With SevenNet-l3i5 (machine-learned potential), we obtain for NiAuO2 (space group R-3m) a volume per atom of 12.1 Å^3/atom.
With PET-OMAD-S (machine-learned potential), we obtain for CuCdInS3 (space group Cm) a volume per atom of 22.0 Å^3/atom.
With HSE06, we obtain for tetragonal rutile tin(IV) oxide (-3% equibiaxial strain in (110)) a calculated band gap of 3.45 eV. Experiment gives unstrained SnO2 (P42/mnm) a band gap of 3.6 eV (300 K, optical).
Calculations on YFCl2 (space group C2/c) with rev-vdW-DF2 yield an E_form of -3.09 eV/atom.
Calculations on Mn2Fr2Br5Cl (space group Amm2) with HSE06 (remark: not the ground state) yield a ρ of 4.718 g/cm³, an average distance from each atom to its closest neighbor of 2.890 Å, an a of 6.575 Å, a lattice parameter b of 7.836 Å, a unit-cell edge length c of 13.54 Å and an average bond length from Cl to its 2 closest atoms of 2.526 Å.
Calculations on chalcopyrite zinc germanium diphosphide (strained +3.38% in shear between [100] and [001]) with PBEsol (remark: without LO-TO splitting) yield a top zone-centre optical mode of 388 cm^-1. Measurements on unstrained ZnGeP2 (I-42d) find a highest zone-centre phonon of 399 cm⁻¹ (optical phonon spectroscopy).
Calculations on V2MgF6 (space group C2/m) with rVV10 (remark: not the ground state) yield a magnetic moment per atom of 0.67 Bohr magnetons per atom.
Calculations on β-plumbic oxide with HSE06 yield a calculated smallest valence-to-conduction band gap at the same k-point of 0.478 eV.
With LAK, we obtain for SrBa7O8 (space group P-6m2) (remark: doubtful: it includes the strain energy of another functional's geometry) an E_form of -2.78 eV/atom.
With WC, we obtain for Cd2MgS2Se (space group I-4m2) a calculated smallest valence-to-conduction band gap at the same k-point of 1.416 eV.
Calculations on Mo2W (space group Fd-3m) with r²SCAN (remark: doubtful) yield a ρ of 12.90 g/cm³.
With PBEsol, we obtain for Al3NPAs (space group P3m1) (remark: without LO-TO splitting) a top zone-centre optical mode of 669 cm^-1.
Calculations on Sr3CaBr8 (space group I4/mmm) (-1.5% uniaxial strain along [001]) with HSE06 (remark: without LO-TO splitting) yield a top zone-centre optical mode of 152 cm^-1.
With LDA, we obtain for CuAsTe (space group Pnma) a density of states N(E) averaged over approximately E_F ± 0.4 eV of 0.194 states/eV per atom.
With PBEsol, we obtain for TiSi3C4 (space group P3m1) (at 5 GPa) (remark: without LO-TO splitting) a top zone-centre optical mode of 877 cm^-1.
Calculations on Al3B2P3As2 (space group R3m) with PBEsol yield an electron effective mass of 0.35 m0.
Calculations on Li3Na5S4 (space group Pm) with MACE-MPA-0+D3(BJ) (machine-learned potential) yield an E_form of -1.26 eV/atom.
With r²SCAN, we obtain for orthorhombic bismuth metasilicate (space group Cmc21) a softest optical mode frequency at q = 0 (negative if unstable) of 55.49 cm^-1, a direction-averaged optical dielectric constant of 4.551 and a mean long-wavelength refractive index of 2.133.
With r²SCAN, we obtain for SnZnCu2S3Se (space group P1) (+2% [010] uniaxial strain, lateral dimensions fixed) an average distance from each atom to its closest neighbor of 2.352 Å, a min. Sn–1NN distance of 2.458 Å and a distance from tin to the furthest atom in its first coordination sphere of 2.557 Å.
With r²SCAN, we obtain for AlGaN2 (space group R3m) (-1% equibiaxial strain in (10-10)) an a of 3.142 Å, a unit-cell edge length c of 30.43 Å, a ρ of 4.816 g/cm³, an average distance from each atom to its closest neighbor of 1.896 Å, a min. N–1NN distance of 1.871 Å and a distance from nitrogen to the furthest atom in its first coordination sphere of 1.945 Å.
With HSE06, we obtain for SnCu2BeSe3S (space group P1) a calculated band gap of 1.41 eV.
With HSE06, we obtain for HgMgS2 (space group P-4m2) (-1% axial strain in the [100] direction) a calculated band gap of 1.96 eV.
With HISS, we obtain for TiW2SiC4 (space group P3m1) a volume per atom of 12.0 Å^3/atom.
With LDA, we obtain for NiZrSi (space group Imma) a density of states N(E) averaged over approximately E_F ± 0.2 eV of 0.943 states/eV per atom.